Computed values

mBEEF gives LaYMo2N6 (space group Amm2) (-0.75% biaxial strain in the (010) plane) a calculated lowest direct bandgap of 1.239 eV.
DFT (LDA) predicts that γ-GaSe (space group R3m, #160) has a calculated lowest direct bandgap of 0.772 eV. In experiments on it, the band gap is 2.0 eV.